compound  symmetry  method  result  experiment
lanthanum scandate  #12  DFT-PBE  ΔE_f -3.4 eV per atom  -
KCo2In9  #191  DFT-PBE  a 8.866 angstrom; cell length c 4.293 angstrom  a = 8.791, c = 4.236 Å (293 K, diffraction)